Simulation summary

formula & space group & case & functional & result & observed \\
\hline
orthorhombic beryllium silicon nitride & Pna2_1 & - & PBEsol, with HSE06's band energies & momentum scattering time of holes 67 fs; p-type Seebeck coefficient magnitude predicted by that model for 10¹⁸ carriers/cm³ 570 μV K⁻¹; hole DOS effective mass from the HSE06 band structure 2.24 m_e; μ(m*_DOS/m_0)^(3/2) for holes 250 cm² V⁻¹ s⁻¹ & - \\
rhombohedral germanium(II) selenide & - & - & r2SCAN+rVV10 & V/N 22.9 Å3/atom & GeSe (Pnma): volume = 22.91 Å³/atom (diffraction) \\
Li2ErCuBr6 & C2 & - & r2SCAN+rVV10 & ε(0) 8.0 & - \\
Ta3W5 & R-3m & spin-orbit: if heavy & Eliashberg theory (on r2SCAN's linear response, with PBEsol's spin-orbit correction) & superconducting critical temperature T_c (isotropic Migdal–Eliashberg, r2SCAN, with any spin–orbit coupling correction) 0.0 K; T_c (anisotropic Eliashberg, r2SCAN, any SOC correction included) 0.0 K; electron-phonon interaction constant λ 0.22; ω_ln 17.3 meV; Sommerfeld constant from r2SCAN with any spin-orbit coupling correction included 10.74 mJ/(mol K²); product λ⟨ω²⟩ of EPC constant and mean square phonon frequency in r2SCAN, with any SOC correction 81 meV² & - \\
CaSeO4 & Pbcn & - & HSE06 & calculated direct band gap 4.25 eV & - \\
Ni2Se3 & P-31c & - & r2SCAN & spin polarization of the current (negative for minority spin) 2 %; ħω_p (minimum over directions) 2.25 eV; plasma frequency maximized over polarization directions 3.02 eV; resistivity scaling figure of merit ρ_0 × λ 28.4 10⁻¹⁶ Ω m²; ρ_0λ along the optimal transport axis 21.2 10⁻¹⁶ Ω m²; ρ × λ (worst-case axis) 34.2 10⁻¹⁶ Ω m² & - \\
Sc4GeTe3 & Pm-3m & - & r2SCAN & volumetric mass density 5.42 g cm⁻³; energy above the convex hull of competing phases 91 meV atom⁻¹; cohesive energy per atom 4.54 eV per atom; DOS at the Fermi level 0.42 per eV per atom & - \\
YNi4In6 & I-42m & - & anisotropic Eliashberg theory in r2SCAN & T_c (anisotropic Eliashberg, r2SCAN, any SOC correction included) 0.0 K & - \\
Fe3GaSi2 & P4/mmm & - & r2SCAN & calculated energy gap 0.00 eV & - \\
MgNiGe2O6 & C2/c & - & HSE06, on the structure from r2SCAN+U & ε_∞ 3.40 & - \\
Y2Ir2Si & C2/c & - & r2SCAN & V/N 19.7 Å3/atom & - \\
Dy2Hg3 & R-3m & (0001) surface & r2SCAN & γ_surf 1.03 J m-2 & - \\
Na2PtO2 & Immm & - & r2SCAN & highest principal lattice thermal conductivity (LTC) at 300 K from an r2SCAN phonon BTE calculation 47.49 W/m-K & - \\
K2PdS2 & Immm & - & HSE06 & calculated energy gap 2.26 eV & - \\
9R-barium metagermanate & R-3m & - & r2SCAN & highest principal lattice thermal conductivity (LTC) at 300 K from an r2SCAN phonon BTE calculation 5.18 W/m-K & - \\
Sr3AlO4F & I4/mcm & - & perturbation theory (r2SCAN) & electronic relative permittivity ε_el provided to AMSET 3.2 & - \\